Calculations on Bi2CoO3(SO4) (space group Pbcm, orthorhombic) with r2SCAN+U+rVV10 shifted to the HSE06 gap yield a long-wavelength index of refraction of 2.02, an electronic dielectric constant of 4.09, a n at 589 nm of 2.07, a birefringence Δn at long wavelengths of 0.078, a birefringence at 589 nm of 0.088 and a Vd of 30.
With r2SCAN+rVV10 shifted to the HSE06 gap, we obtain for SnH2F4 (space group Cc, monoclinic) a long-wavelength index of refraction of 1.58, an electronic dielectric constant of 2.50, a n at 589 nm of 1.61, a birefringence Δn at long wavelengths of 0.066, a birefringence at 589 nm of 0.072 and a Vd of 33.
Calculations on C3H8ON2 (space group P21212) with r2SCAN+rVV10 shifted to the HSE06 gap yield a long-wavelength index of refraction of 1.58, an electronic dielectric constant of 2.48, a n at 589 nm of 1.59, a birefringence Δn at long wavelengths of 0.060, a birefringence at 589 nm of 0.060 and a Vd of 55.
With r2SCAN+rVV10 shifted to the HSE06 gap, we obtain for FrK5Cl6 (space group C2/m) a long-wavelength index of refraction of 1.56, an electronic dielectric constant of 2.44, a n at 589 nm of 1.58, a birefringence Δn at long wavelengths of 0.001, a birefringence at 589 nm of 0.001 and a Vd of 50.
With r2SCAN shifted to the HSE06 gap, we obtain for Na6CdO4 (space group P42/nmc) a long-wavelength index of refraction of 1.73, an electronic dielectric constant of 3.00, a n at 589 nm of 1.81, a birefringence Δn at long wavelengths of 0.035, a birefringence at 589 nm of 0.035 and a Vd of 9.5.
With r2SCAN+rVV10 shifted to the HSE06 gap, we obtain for 3R-ZrCl2 a long-wavelength index of refraction of 2.86, an electronic dielectric constant of 8.21, a n at 589 nm of 4.30, a birefringence Δn at long wavelengths of 0.999, a birefringence at 589 nm of 2.667 and a threshold energy for direct absorption of 1 per micrometer of 2.04 eV.
Calculations on BaBiO2I (space group Cmcm, orthorhombic) with r2SCAN shifted to the HSE06 gap yield a long-wavelength index of refraction of 2.09, an electronic dielectric constant of 4.37, a n at 589 nm of 2.16, a birefringence Δn at long wavelengths of 0.102, a birefringence at 589 nm of 0.111 and a Vd of 22.
With r2SCAN shifted to the HSE06 gap + SOC, we obtain for Na2LiBiBr6 (space group R3, rhombohedral) a long-wavelength index of refraction of 2.00, an electronic dielectric constant of 4.00, a n at 589 nm of 2.12, a birefringence Δn at long wavelengths of 0.044, a birefringence at 589 nm of 0.055 and a Vd of 9.3.
Calculations on FrAm(SO4)2 (space group P-1, triclinic) with r2SCAN shifted to the HSE06 gap yield a long-wavelength index of refraction of 1.56, an electronic dielectric constant of 2.45, a n at 589 nm of 1.58, a birefringence Δn at long wavelengths of 0.015, a birefringence at 589 nm of 0.014 and a Vd of 59.
Calculations on CsPb2VBr8 (space group P-1, triclinic) with r2SCAN+U+rVV10 shifted to the HSE06 gap yield a long-wavelength index of refraction of 2.05, an electronic dielectric constant of 4.19, a n at 589 nm of 2.14, a birefringence Δn at long wavelengths of 0.068, a birefringence at 589 nm of 0.111 and a threshold energy for direct absorption of 1 per micrometer of 2.66 eV.
With r2SCAN+rVV10 shifted to the HSE06 gap, we obtain for K2Pb2S3 (space group I213, cubic) a long-wavelength index of refraction of 2.52, an electronic dielectric constant of 6.37, a n at 589 nm of 2.99, a threshold energy for direct absorption of 1 per micrometer of 2.27 eV, a theoretical absorption edge offset above Eg of 0.05 eV and a threshold energy for direct absorption of 10 per micrometer of 2.41 eV.
With r2SCAN+rVV10 shifted to the HSE06 gap, we obtain for KAgSn2Br6 (space group P1, triclinic) a long-wavelength index of refraction of 2.15, an electronic dielectric constant of 4.63, a n at 589 nm of 2.28, a birefringence Δn at long wavelengths of 0.122, a birefringence at 589 nm of 0.173 and a Vd of 11.
Calculations on Cd2(AsO4)F (space group C2/c, monoclinic) with r2SCAN shifted to the HSE06 gap yield a long-wavelength index of refraction of 1.76, an electronic dielectric constant of 3.08, a n at 589 nm of 1.78, a birefringence Δn at long wavelengths of 0.020, a birefringence at 589 nm of 0.022 and a Vd of 39.
With r2SCAN+rVV10 shifted to the HSE06 gap, we obtain for C12H13ClO4 (space group P-1, triclinic) a long-wavelength index of refraction of 1.76, an electronic dielectric constant of 3.11, a n at 589 nm of 1.82, a birefringence Δn at long wavelengths of 0.299, a birefringence at 589 nm of 0.369 and a Vd of 17.
With r2SCAN shifted to the HSE06 gap, we obtain for Na2CrO4 (space group Cmcm, orthorhombic) a long-wavelength index of refraction of 1.88, an electronic dielectric constant of 3.55, a n at 589 nm of 1.95, a birefringence Δn at long wavelengths of 0.017, a birefringence at 589 nm of 0.020 and a Vd of 18. When it is measured, the refractive index is 1.765 (powder, at 589 nm, least principal value, grain immersion in white light).
With r2SCAN shifted to the HSE06 gap, we obtain for SrO (space group P63/mmc) a long-wavelength index of refraction of 1.87, an electronic dielectric constant of 3.49, a n at 589 nm of 1.90, a birefringence Δn at long wavelengths of 0.002, a birefringence at 589 nm of 0.007 and a Vd of 33. Measurements on SrO (Fm-3m) find a refractive index of 1.87 (at 589.3 nm, 293 K) and an electronic permittivity of 3.31 (square of refractive index, labelled sodium D line).
Calculations on BaSi7P10 (space group P1) with r2SCAN shifted to the HSE06 gap yield a long-wavelength index of refraction of 3.14, an electronic dielectric constant of 9.88, a n at 589 nm of 3.57, a birefringence Δn at long wavelengths of 0.080, a birefringence at 589 nm of 0.130 and a threshold energy for direct absorption of 1 per micrometer of 1.68 eV.
With r2SCAN+U+rVV10 shifted to the HSE06 gap, we obtain for Cs2MnSnCl6 (space group Fm-3m, cubic) a long-wavelength index of refraction of 1.91, an electronic dielectric constant of 3.64, a n at 589 nm of 1.98, a Vd of 17, a threshold energy for direct absorption of 1 per micrometer of 3.64 eV and a theoretical absorption edge offset above Eg of 0.26 eV.
Calculations on Sr2LaSbO6 (space group P21/c, monoclinic) with r2SCAN shifted to the HSE06 gap yield a long-wavelength index of refraction of 1.88, an electronic dielectric constant of 3.55, a n at 589 nm of 1.91, a birefringence Δn at long wavelengths of 0.015, a birefringence at 589 nm of 0.016 and a Vd of 45.
Calculations on MoSi2-type OsAl2 with r2SCAN shifted to the HSE06 gap yield a long-wavelength index of refraction of 3.70, an electronic dielectric constant of 13.7, a n at 589 nm of 4.26, a birefringence Δn at long wavelengths of 0.129, a birefringence at 589 nm of 0.179 and a threshold energy for direct absorption of 1 per micrometer of 2.11 eV.
With r2SCAN+rVV10 shifted to the HSE06 gap, we obtain for Lu6IrBr10 (space group P-1) a long-wavelength index of refraction of 2.84, an electronic dielectric constant of 8.07, a n at 589 nm of 2.78, a birefringence Δn at long wavelengths of 0.415, a birefringence at 589 nm of 0.401 and a threshold energy for direct absorption of 1 per micrometer of 0.53 eV.
With r2SCAN+rVV10 shifted to the HSE06 gap, we obtain for C12H2F8N2 (space group P21/c) a long-wavelength index of refraction of 1.85, an electronic dielectric constant of 3.41, a n at 589 nm of 1.97, a birefringence Δn at long wavelengths of 0.679, a birefringence at 589 nm of 0.864 and a Vd of 6.8.
With r2SCAN shifted to the HSE06 gap, we obtain for Na2Pu2O7 (space group C2/m, monoclinic) a long-wavelength index of refraction of 2.23, an electronic dielectric constant of 4.98, a n at 589 nm of 2.45, a birefringence Δn at long wavelengths of 0.330, a birefringence at 589 nm of 0.769 and a threshold energy for direct absorption of 1 per micrometer of 1.87 eV.
With r2SCAN shifted to the HSE06 gap, we obtain for CaCdP2O7 (space group P-1, triclinic) a long-wavelength index of refraction of 1.68, an electronic dielectric constant of 2.83, a n at 589 nm of 1.70, a birefringence Δn at long wavelengths of 0.018, a birefringence at 589 nm of 0.018 and a Vd of 71.